{"formula": "Ti3Pt3Ge2Si", "sg": "Imm2", "case": "+1.6% biaxial strain in the (001) plane", "xc": "HLE17", "harmonic mean of the directional hole effective masses [m_e]": 0.850}
{"formula": "LuSF", "sg": "#166", "xc": "r²SCAN+D3(BJ)-ATM", "conduction-band effective mass [m_e]": 0.55}
{"formula": "C4H7N3Se2", "sg": "#14", "xc": "r²SCAN+D3(BJ)", "remark": "doubtful: the cells may differ in a second way, such as a distortion that only some of them made, so their differences needn't come from the stated change", "calculated E_gap [eV]": 1.09}
{"formula": "C8H7ClO2Ru", "sg": "#2", "xc": "HSE06+D3(BJ)", "remark": "doubtful", "harmonic mean of the directional hole effective masses [m_e]": 8.229}
{"formula": "NbMo8", "sg": "#139", "case": "under biaxial strain of +1% in the (001) plane, other dimensions fixed", "xc": "r2SCAN", "average nearest-neighbor distance [Å]": 2.733, "shortest bond length from Mo to its first coordination sphere [Å]": 2.706, "longest Mo–neighbour distance in the first coordination sphere [Å]": 2.787}
{"formula": "SrCuGe", "sg": "#194", "xc": "rev-vdW-DF2", "density of states within about 0.2 eV of the Fermi energy [states/eV per atom]": 0.784}
{"formula": "CaF2", "sg": "#225", "case": "ε_[111] = -1%, uniaxial", "xc": "TASK", "calculated lowest direct bandgap [eV]": 10.48, "measured": "unstrained CaF2 (Fm-3m): smallest direct gap 12.1 eV (far-UV reflectance)"}
{"formula": "La3Ga4", "sg": "Immm", "xc": "MACE-MPA-0 (machine-learned potential)", "lowest zone-center optical phonon frequency (negative if imaginary) [cm^-1]": 49.10}